| Crystal | Symmetry | Case | Theory | Remark | Theoretical E_gap [eV] | experiment |
|---|---|---|---|---|---|---|
| trigonal ScLuO₃ | #156 | uniaxial strain ∥ [1-100]: -1% | LDA | - | 3.5 | - |
| tetragonal Pb₃ZrO₅ | #140 | - | PBE0@PBE | - | 3.2 | - |
| CsCl | Fm-3m | on the lattice of RbCl | PBEsol+D3(BJ) | - | 4.6 | unstrained CsCl (Pm-3m): band gap = 8.3 eV |
| B12GeC2 | Cm | +2.4% uniaxial strain along [001] | HSE06@PBE | - | 2.9 | - |
| 4H-carborundum | - | P63mc starting geometry | LDA | - | 2.3 | band gap = 3.2 eV (4H, indirect) |
| Al7As3Sb4 | Cm | - | HSE06 | - | 1.5 | - |
| tetragonal YSc₂BN₄ | #139 | - | r2SCAN+SOC | doubtful: the gap is so narrow that the bands may be crossed or inverted | 0.1 | - |
| WMoSe4 | - | sheet | PBE | - | 1.5 | - |
| B2 CoGa | - | uniaxial strain ∥ [110]: -1.2% | AM05 | - | 0.0 | - |
| trigonal ZrSiC₂ | #156 | - | PW91 | - | 0.8 | - |
| CeTe | Fm-3m | - | PBE | - | 0.0 | - |
| cubic ordered Ba₀.₅Sr₀.₅Hf₀.₅Ti₀.₅O₃ | #216 | (001) biaxial strain, ε = -2.25% | GW (G0W0@PBE) | - | 4.1 | - |